When orthorhombic LaScC (Pmmn, #59) is calculated with r2SCAN, the unit cell dimension a is 3.562 Å, the b is 4.623 Å and the c-axis length is 8.500 Å.

Experiment gives HgO (Pnma) a band gap of 2.2 eV. We ran HSE06+D3(BJ) on orthorhombic mercury oxide and found that its calculated maximum gap around the Fermi energy is 2.449 eV and its calculated E_LUMO − E_HOMO is 2.449 eV.

We ran PBEsol on orthorhombic Ir2Pd2Co3NiSi4 (Fmm2, #42) and found that its cell volume per atom is 12.2 A^3/atom.

We ran HISS+SOC on a monoclinic KAl2NbO6(001) slab (C2/c, #15) (5.7 Å thick film) and found that its calculated energy band gap is 6.28 eV.

We ran r²SCAN+rVV10 on a neutral vacant manganese site (Va_Mn) in tetragonal Cu4MnSe4 (I-42m, #121) (pure-element reservoirs, 36-atom supercell) (remark: doubtful: it includes the strain energy of another functional's geometry) and found that its formation energy is 1.83 eV.

We ran r2SCAN on tetragonal Hf3Pd5 (P4/mmm, #123) and found that its E_f is -0.80 eV per atom.

When iridium replacing platinum (Ir_Pt) in tetragonal PtPd6Au (P4/mmm, #123) (1 out of 4) is calculated with r2SCAN, the electronic density of states near the Fermi level (within about 0.4 eV) is 1.452 states/eV per atom.

When undoped GdAlO3 (Pnma) is measured, the optical gap is 7.08 eV (host exciton energy). When cadmium replacing aluminum (Cd_Al) in orthorhombic gadolinium aluminate (25% Cd doping) is calculated with N12-SX, the calculated maximum gap around the Fermi energy is 5.621 eV, the calculated E_LUMO − E_HOMO is 0.651 eV, the total spin moment per cell is 27 μ_B and the largest single-site spin moment (m_max) is 6.834 μ_B.

When mercury replacing gold (Hg_Au) in tetragonal RhPt6Au (P4/mmm, #123) (1 out of 4) is calculated with r2SCAN, the substitution energy E_sub is -0.03 eV.

We ran r2SCAN on Co substituting for Ru in TiRu2Ni2Al3 (Amm2) (25% Co) and found that its electronic density of states near the Fermi level (within about 0.4 eV) is 0.466 states/eV per atom.

We ran r²SCAN+rVV10 on MoFe2Co2 (P-1) and found that its magnetic moment per atom is 1.72 μ_B/atom.

We ran SOGGA on a rhombohedral RhPtCu2(11-20) slab (R3m, #160) (4.0 Å thick film) and found that its work function φ is 4.70 eV.

When rhombohedral IrAlF6 (R-3, #148) is calculated with r2SCAN, the cell volume per atom is 11.3 A^3/atom.

We ran PBEsol on Al substituting for Ge in a sheet of GeO (25% Al) (remark: doubtful) and found that its ionization potential is 3.79 eV.

We ran r2SCAN on a neutral vacant yttrium site (Va_Y) in tetragonal YPt5As (P4/mmm, #123) (simulation box of 28 atoms) and found that its average outward displacement of the defect's nearest neighbors is -0.084 Å and its largest displacement of a host atom is 0.102 Å.

When silver replacing copper (Ag_Cu) (site 2 of 2) in monoclinic Cu2I3 (Cc, #9) (1 out of 12) is calculated with r2SCAN, the unit cell dimension a is 7.289 Å, the b is 12.68 Å, the c-axis length is 7.215 Å, the average bond length at the dopant site (4 nearest neighbors) is 2.783 Å and the ΔV_atom/V_atom is 1.671 %.